Computed values

rhombohedral CdCuO2 (R3m, #160), +0.5% uniaxial strain along [0001]
functional: SCAN
total magnetic moment per atom: 0.3 Bohr magnetons per atom

tetragonal Mn2GaAlGe2 (P4mm, #99)
functional: DFT-PBEsol
lattice constant a: 3.877 Å
length of lattice vector c: 5.793 Å
theoretical density: 6.710 g/cc
average nearest-neighbor distance: 2.506 Å
shortest Ge–X distance (X in the first shell): 2.502 Å
longest Ge–neighbour distance in the first coordination sphere: 2.744 Å

trigonal Sc2InN3 (P-3m1, #164), -2.4% biaxial strain in the (0001) plane
functional: DFT-PBE
computed band gap: 0.9 eV

B2 NiMn (Pm-3m, #221)
functional: DFT-PBEsol
volume: 12 A^3/atom
measured: volume 13.23 Å³/atom (diffraction)